First-principles data

When monoclinic AgLiO₂ (C2/m) is calculated with DFT-r2SCAN, the average volume per atom is 10.8 A^3/atom.
When Ca3RuAg (Im-3) is calculated with DFT-r2SCAN, the average volume per atom is 29.5 A^3/atom.
As measured, SbAsO3 (P21/c) has a volume of 16.33 Å³/atom (diffraction). We ran DFT-r2SCAN on SbAsO3 (P21/c) and found that its average volume per atom is 18.1 A^3/atom.
We ran r²SCAN+rVV10 on Cs2TeI5Br (I4mm) and found that its average volume per atom is 43.0 A^3/atom.
We ran r²SCAN+rVV10 on TlCa2TaO6 (P21/c) and found that its average volume per atom is 12.8 A^3/atom.
When TlAlI4 (Pmn21) is calculated with HSEsol, the average volume per atom is 43.6 A^3/atom.
We ran HSEsol on CsKMg2Bi2 (P4/nmm) and found that its average volume per atom is 35.0 A^3/atom.
In the lab, LiNbO3 (R3c) shows a volume of 10.55 Å³/atom (diffraction). We ran DFT-r2SCAN on trigonal LiNbO₃ and found that its average volume per atom is 10.6 A^3/atom.
We ran DFT-r2SCAN on tetragonal Ge₄IrTl (I4/mcm) and found that its average volume per atom is 22.4 A^3/atom.
We ran r²SCAN+U on monoclinic Cl₇NaPdTi (C2/m) and found that its average volume per atom is 29.8 A^3/atom.
We ran r²SCAN+U on monoclinic CoGaLu₂O₆ (P2₁/c) and found that its average volume per atom is 10.3 A^3/atom.
When tetragonal Fe₂MoO₆ (I4/mmm) is calculated with DFT-PBE, the average volume per atom is 29.6 A^3/atom.
We ran r²SCAN+rVV10 on orthorhombic BrF₅Fe₂ (Cmmm) and found that its average volume per atom is 17.9 A^3/atom.
We ran DFT-r2SCAN on tetragonal CuF₆Zr (I4/m) and found that its average volume per atom is 15.8 A^3/atom.
In experiments on NiTiO3 (R-3), the volume is 10.11 Å³/atom (diffraction). When NiTiO3 (R3c) is calculated with r²SCAN+U, the average volume per atom is 10.1 A^3/atom.
We ran DFT-r2SCAN on LiWS2 (F-43m) and found that its average volume per atom is 15.1 A^3/atom.
In experiments on ZnCN2 (I-42d), the volume is 13.16 Å³/atom (293 K, diffraction). When ZnCN2 (R-3m) is calculated with r²SCAN+D4, the average volume per atom is 10.5 A^3/atom.
When trigonal Cr₃Li₃Mn₂Se₈ (P3̄m1) is calculated with r²SCAN+rVV10, the average volume per atom is 18.3 A^3/atom.
We ran DFT-PBE on XA-type AlFe₂Ni and found that its average volume per atom is 11.8 A^3/atom.
We ran DFT-HSE06 on monoclinic Bi₂LiO₆Sb (P2/c) and found that its average volume per atom is 15.3 A^3/atom.
We ran DFT-r2SCAN on tetragonal CdSiTe₄Zn (I4̄) and found that its average volume per atom is 31.5 A^3/atom.
When cubic Pb₆Te₇Tl₂ (Fm3̄m) is calculated with r²SCAN+rVV10, the average volume per atom is 34.9 A^3/atom.
We ran DFT-r2SCAN on UFeB4 (Cmmm) and found that its average volume per atom is 9.6 A^3/atom.
We ran r²SCAN+rVV10 on CaMnSb2 (Pnma) and found that its average volume per atom is 25.6 A^3/atom.